First-principles data

Pt in Fm-3m, -0.5% biaxial strain in the (110) plane
functional: hybrid DFT (HSE06)
volume: 15.1 Å^3/atom
measured: unstrained Pt (Fm-3m): volume 15.08 Å³/atom (diffraction)

S (sulfur) in No. 67, at p = 1 GPa
functional: HSE06+D3
calculated band gap: 1.66 eV
measured: S (orthorhombic, Fddd) at ambient pressure: band gap 2.6 eV

Mg2ScNbO6 (magnesium scandium niobium oxide) in No. 146
functional: optB86b-vdW
remark: doubtful: it includes the strain energy of another functional's geometry
formation energy from the elements: -3.12 eV atom⁻¹

HgCu2BrCl2I in No. 1
functional: PET-OMAD-S (machine-learned potential)
volume: 26.4 Å^3/atom

YSc2In3Se6 (yttrium scandium indium selenide) in No. 12
functional: SOGGA
formation energy from the elements: -1.17 eV atom⁻¹

K2CaCdSb2 (potassium calcium cadmium antimonide) in No. 115
functional: DD-r2SCANH
calculated band gap: 1.67 eV

CsCdTlF4 (cesium cadmium thallium fluoride) in No. 107, in the CsMgTlF4 lattice
functional: evGW0@r2SCAN
calculated min. direct gap: 6.649 eV

Mg3BeS2Se2 in No. 160
functional: PET-OMAD-S (machine-learned potential)
formation energy from the elements: -1.18 eV atom⁻¹